DFT results

compound, symmetry, case, functional, remark, result, measured
PdNiIn3, P3m1, -, PET-OMat-S (machine-learned potential), -, bulk modulus 89 GPa, -
CdO, F4̄3m, "(110) surface, thickness t = 10.8 Å", HSE06+D3(BJ), -, calculated smallest direct gap 1.497 eV, "bulk CdO (Fm-3m): smallest direct gap = 2.28 eV (100 K, thermoreflectance)"
CoMn, Pm-3m, "(110) surface, 9.9 Å film", MEAM (force field), -, surface energy 1.79 J/m2, -
GeN₈Si₂Sn₃, Imm2, "neutral V_Sn (6-fold site), supercell size: 28 atoms", PBEsol, -, mean outward shift of the defect site's first shell of neighbours 0.053 Å; largest shift of a host atom 0.115 Å, -
Bi₃Na, P6₃/mmc, "neutral V_Bi, 24-site supercell, μ_Bi at the Bi-rich limit", PBE+D3(BJ), -, formation energy 0.63 eV, -
Al₄NiZn, I422, "(100) surface, thickness t = 9.1 Å", LDA, -, work function 4.20 eV, -
MoRu, R3̄m, -, PBE, -, volume 14.8 Å³/atom, -
wurtzite GaP, P63mc, "(11-20) surface, 3.9 Å film", MS2, -, electron affinity 3.80 eV, "GaP (cubic, F-43m): electron affinity = 4 eV"
brucite H₂MgO₂, P3̄m1, "nanosheet, 1-layer-thick film", PBE+D3(BJ), -, cleavage energy 0.59 J/m2, -
rock-salt BaTe, Fm3̄m, "(110) surface, thickness t = 9.8 Å", PBEsol, -, calculated band gap 1.48 eV, -
InAlAsSb, R3m, "neutral Al-on-Sb antisite, 28-atom cell", PBE+D3(BJ), -, net spin moment of the cell 0.000 μB; largest spin moment on one atom 0.000 μB, -
GeSSeSn, -, nanosheet, LDA, doubtful: it includes the strain energy of another functional's geometry, energy of mixing from SnGeSe2 and SnGeS2 as such sheets 25.97 meV/atom, -
AlAs₄Ga₄Sb, Imm2, -, PBE, -, lowest optical phonon at the zone centre (negative if imaginary) 47.96 cm⁻¹, -
GaAl2P3, P3m1, "(11-20) surface, 3.9 Å film", PET-MAD-S 1.6+D3(BJ) (machine-learned potential), -, surface energy 0.91 J/m2, -
Ti2CoCu, P21/m, -, PET-OMat-S (machine-learned potential), -, shear modulus (Hill average) 54.02 GPa; Young's modulus (Hill average) 142.2 GPa, -
hexagonal GaN, -, "neutral Gaᵢ, supercell size: 36 atoms", PBE, -, net spin moment of the cell 0.926 μB; largest spin moment on one atom 0.154 μB, -